Computed values

Crystal, Space group, Case, Theory, Remark, Result, measured
Rh2 Ta1 V5, "P-4m2, #115", "neutral point defect Ta(Rh), supercell size: 32 atoms", DFT (r2SCAN), -, average outward displacement of the defect's nearest neighbors 0.025 Å; displacement d_max of the most displaced host atom 0.047 Å, -
InGaN2, Pm, "Zn substituting for In (site 2 of 3), 1 in 6", DFT (PBEsol), -, substitutional energy 1.03 eV, -
Sc2BiTe, R3m, "neutral C interstitial, 28-atom cell", HSE03, -, D(E) averaged from about 0.4 eV below to about 0.4 eV above E_F 0.414 states/eV per atom, -
As1 Hf1 (010) surface, "Cmcm, #63", 9.7 Å thick film, DFT (PBEsol), -, D(E) averaged from about 0.2 eV below to about 0.2 eV above E_F 0.627 states/eV per atom, -
Ta2WMn, Fm-3m, "(110) surface, 8.8 Å film", PBEsol+DMFT, -, calculated VBM–CBM gap 0.00 eV, -
Hf1 Pd5 Zn1, "P4/mmm, #123", "neutral point defect V(Pd) (12-fold site), pure-element reservoirs, 28-atom supercell", BEEF-vdW, doubtful: it includes the strain energy of another functional's geometry, formation energy 1.49 eV, -
Mo1 Re1 S6 Se2 W2, -, isolated sheet, N12, -, calculated VBM–CBM gap 0.00 eV, -
Zr3ZnIn2, P4/mmm, "Ag substituting for In, 1 in 18", DFT (r2SCAN), -, lattice constant a 3.112 Å; lattice parameter c 12.79 Å; average nearest-neighbor distance at the 12-coordinate dopant site 3.114 Å; relative change in mean atomic volume -0.374 %, -
BaCaAs2, P-6m2, "(11-20) surface, 14.2 Å film", DFT (r2SCAN), -, γ_surf 0.80 J/m², -
WMoSe3Te, Pmm2, "neutral W vacancy (next to 4 Se and 2 Te), 24-atom cell, from the pure elements", MACE-MPA-0 (machine-learned potential), doubtful: it includes the strain energy of another functional's geometry, formation energy 2.00 eV, -
Ga4 In1 P2 Sb3 (11-20) surface, "R3m, #160", 4.2 Å thick film, DFT (PBEsol), -, γ_surf 0.46 J/m², -
Nb2 Pd1 S6, "C2/m, #12", "point defect Te(S) (site 2 of 3), 1/18 substitution", HSE06+D3(BJ), -, D(E) averaged from about 0.4 eV below to about 0.4 eV above E_F 0.081 states/eV per atom, -
As1 Rh1 Te1 (001) surface, "P2_13, #198", 12.3 Å thick film, HSEsol, -, calculated lowest direct bandgap 0.590 eV, -
Ba1 Cr1 S3, "P6_3/mmc, #194", -, HSE03, -, D(E) averaged from about 0.4 eV below to about 0.4 eV above E_F 0.278 states/eV per atom; degree of spin polarisation around E_F 59.48 %; largest local magnetic moment (spin contribution) 2.349 μB, -
Te8 Ti1 Zr3, "R-3m, #166", "isolated sheet, 2-layer", HSE06+D3(BJ), -, workfunction 4.96 eV, -
Hf2 In1 Pd3 (10-10) surface, "P-3m1, #164", 12.0 Å thick film, hybrid DFT (HSE06), -, calculated VBM–CBM gap 0.00 eV, -
Ga1 In3 S1 Se3, "Pmc2_1, #26", "isolated sheet, 2-layer", rVV10, -, calculated lowest direct bandgap 0.907 eV, -
Ag5 F6 (010) surface, "C2/m, #12", 4.9 Å thick film, DFT (PBEsol), -, γ_surf 0.66 J/m², -
Co2 Pt1 Si2, -, "(100) slab, film thickness ~13 Å, plane indexed on the ordered lattice, Ir replacing the outermost Co atoms", HISS, -, calculated VBM–CBM gap 0.00 eV, -
Br6 Re1 Tl2, "C2/m, #12", "isolated sheet, number of layers: 1", r²SCAN+rVV10+SOC, not the ground state, magnetic moment per atom 0.33 μB/atom, -
W5MoIr5Cu, Pm, "neutral Ir-on-W antisite (site 3 of 5), 24-atom cell", r²SCAN+SOC, -, D(E) averaged from about 0.4 eV below to about 0.4 eV above E_F 0.589 states/eV per atom, -
CoCuSn4, R-3m, "(11-20) surface, 8.8 Å film", DFT-LDA, doubtful, D(E) averaged from about 0.2 eV below to about 0.2 eV above E_F 0.429 states/eV per atom, -
FrLiAg2S2, C2/m, -, DFT (PBEsol), -, conduction-band effective mass 0.39 m_0, -
monteponite (cadmium monoxide), -, -, SOGGA, -, V/N 12.9 Å³ per atom, volume 12.94 Å³/atom (diffraction)
Bi1 Ca1 Rh1 (100) surface, "Pnma, #62", 3.6 Å thick film, HSEsol, -, calculated lowest direct bandgap 0.648 eV, -
Hf3 Ta3 V1 Zr2, "R3, #146", -, DFT (PBEsol), -, calculated density 12.58 g/cc; average nearest-neighbour interatomic distance 2.758 Å; lattice constant a 8.246 Å; lattice parameter c 8.823 Å; mean nearest-neighbour (NN) distance of zirconium for a coordination number of 11 3.051 Å; mean nearest-neighbour (NN) distance of vanadium for a coordination number of 11 2.937 Å, -
Ag1 Au1 O16 P4 Rh2, "C2/m, #12", -, PBEsol+DMFT, -, maximum long-time d-shell magnetic moment in the paramagnetic phase 0.032 μB; largest instantaneous d-shell moment m_inst 1.067 μB, -
cotunnite-type tin dichloride, "Pnma, #62", "point defect Bi(Sn), 12.5% Bi doping", DFT-LDA, -, net spin magnetization integrated over the cell 1 μB; largest local magnetic moment (spin contribution) 0.800 μB, -
Mg1 Ni1 Si1 (010) surface, "Pnma, #62", 11.9 Å thick film, DFT (r2SCAN), -, D(E) averaged from about 0.2 eV below to about 0.2 eV above E_F 0.394 states/eV per atom, -
wurtzite magnesium telluride, -, "point defect Ir(Mg), 2.78% Ir doping", DFT-LDA, -, net spin magnetization integrated over the cell 3 μB; largest local magnetic moment (spin contribution) 1.710 μB, -
manganese mononitride (110) surface, "I4/m, #87", 10.5 Å thick film, DFT (r2SCAN), -, γ_surf 0.97 J/m², -
Al1 Cu1 Ga1 La1 Pt4, "P2/m, #10", -, DFT (r2SCAN), -, V/N 17.4 Å³ per atom, -